| compound | symmetry | system | method | result | experiment |
|---|---|---|---|---|---|
| strontium hexafluoroplumbate | R-3, No. 148 | in the SrSnF6 lattice | DFT (PBEsol) | mean distance to the closest neighbouring atom 2.116 angstrom; avg. NN distance at the Pb site (6 neighbors) 2.076 angstrom | - |
| corundum-type indium sulfide | - | - | r2SCAN meta-GGA | mean atomic volume 22.3 Å³/atom | volume 21.83 Å³/atom (diffraction) |